Computed values

When rhombohedral Al₂PbBr₆ (space group R3) (same cell size and shape as Ga₂PbBr₆) is calculated with rVV10 (remark: without LO-TO splitting), the highest-frequency Γ mode without LO–TO splitting is 461 1/cm.
When TiRuAl2 (space group F-43m) is calculated with B1WC (remark: without LO-TO splitting), the highest-frequency Γ mode without LO–TO splitting is 391 1/cm.
We ran r²SCAN on D022 NbPd₃ ([110]–[001] shear strain: +3.6%) (remark: without LO-TO splitting) and found that its highest-frequency Γ mode without LO–TO splitting is 208 1/cm.
When Bi3AsS2Se4 (space group Cm) is calculated with rVV10 (remark: without LO-TO splitting), the highest-frequency Γ mode without LO–TO splitting is 220 1/cm.
When trigonal TaCrC (space group P3m1) (+0.75% (112̄0) biaxial strain) is calculated with GGA-PBEsol (remark: without LO-TO splitting), the highest-frequency Γ mode without LO–TO splitting is 684 1/cm.
We ran r²SCAN on Hf3TaCN3 (space group Pm-3m) (remark: without LO-TO splitting) and found that its highest-frequency Γ mode without LO–TO splitting is 599 1/cm.
We ran rVV10 on triclinic TaS₂IBr (space group P1̄) (remark: without LO-TO splitting) and found that its highest-frequency Γ mode without LO–TO splitting is 541 1/cm.
We ran PET-OMat-S (machine-learned potential) on orthorhombic ScIrGa₂ (space group Cmcm) (+3% [010] uniaxial strain) (remark: without LO-TO splitting) and found that its highest-frequency Γ mode without LO–TO splitting is 227 1/cm.
When rhombohedral BaBi₂B₂O₇ (space group R32) is calculated with GGA-PBEsol (remark: without LO-TO splitting), the highest-frequency Γ mode without LO–TO splitting is 901 1/cm.
Experimentally, unstrained IrO2 (rutile, P42/mnm) has a highest zone-centre phonon of 752 cm⁻¹ (A1g, highest of Raman-active modes only, Raman scattering). We ran HSE06 on tetragonal IrO₂ (space group P4₂/mnm) (-1% [100] uniaxial strain) (remark: without LO-TO splitting) and found that its highest-frequency Γ mode without LO–TO splitting is 773 1/cm.
When zinc-blende MgSe (space group F4̄3m) is calculated with r²SCAN (remark: without LO-TO splitting), the highest-frequency Γ mode without LO–TO splitting is 274 1/cm.
Experimentally, unstrained MgO (rocksalt, Fm-3m) has a highest zone-centre phonon of 396 cm⁻¹ (single crystal, 300 K, infrared spectroscopic ellipsometry). We ran GGA-PBEsol on MgO (+1.5% [111] uniaxial strain) (remark: without LO-TO splitting) and found that its highest-frequency Γ mode without LO–TO splitting is 376 1/cm.
We ran r²SCAN on Ni2PdS4 (space group Cmmm) (at 3 GPa) (remark: without LO-TO splitting) and found that its highest-frequency Γ mode without LO–TO splitting is 333 1/cm.
When rhombohedral CdAl₄As₄S (space group R3m) is calculated with SevenNet-l3i5 (machine-learned potential) (remark: without LO-TO splitting), the highest-frequency Γ mode without LO–TO splitting is 407 1/cm.
When monoclinic Au₄SnSiS₆ (space group Cm) is calculated with GGA-PBEsol (remark: without LO-TO splitting), the highest-frequency Γ mode without LO–TO splitting is 515 1/cm.
As measured, BaSi2 (orthorhombic, Pnma) has a highest zone-centre phonon of 486 cm⁻¹ (film, Raman microscopy). When hexagonal BaSi₂ (space group P6/mmm) (-3% (112̄0) biaxial strain) is calculated with SevenNet-0 (machine-learned potential) (remark: without LO-TO splitting), the highest-frequency Γ mode without LO–TO splitting is 307 1/cm.
When tetragonal SrCuTeF (space group P4/nmm) (+1.2% [100] uniaxial strain) is calculated with GGA-PBEsol (remark: without LO-TO splitting), the highest-frequency Γ mode without LO–TO splitting is 267 1/cm.
We ran HSE06 on tetragonal NiAu₄In (space group P4/mmm) (remark: without LO-TO splitting) and found that its highest-frequency Γ mode without LO–TO splitting is 197 1/cm.
We ran AM05 on monoclinic Sr₂ZnO₂Br₂ (space group C2/m) (remark: without LO-TO splitting) and found that its highest-frequency Γ mode without LO–TO splitting is 675 1/cm.
When monoclinic PdAlTe₄ (space group C2/m) ((001) biaxial strain, ε∥ = -2.4%, ε⊥ = 0) is calculated with PET-OMAD-S (machine-learned potential) (remark: without LO-TO splitting), the highest-frequency Γ mode without LO–TO splitting is 296 1/cm.
When tetragonal PdCu (space group P4/mmm) (same cell size and shape as AuCu) is calculated with N12 (remark: without LO-TO splitting), the highest-frequency Γ mode without LO–TO splitting is 190 1/cm.
When rhombohedral LaHBrI (space group R3m) is calculated with SevenNet-l3i5+D3(BJ) (machine-learned potential) (remark: without LO-TO splitting), the highest-frequency Γ mode without LO–TO splitting is 983 1/cm.
Experiment gives ZnO (P63mc) a highest zone-centre phonon of 552 cm⁻¹ (the silent B1 mode, at 10 K, by inelastic neutron scattering, on a single crystal). When trigonal ZnO (space group P3m1) (+2.4% (0001) biaxial strain) is calculated with Tersoff (force field) (remark: without LO-TO splitting), the highest-frequency Γ mode without LO–TO splitting is 634 1/cm.
When monoclinic BaHfSb₂O₈ (space group C2/m) is calculated with MACE-MPA-0 (machine-learned potential) (remark: without LO-TO splitting), the highest-frequency Γ mode without LO–TO splitting is 812 1/cm.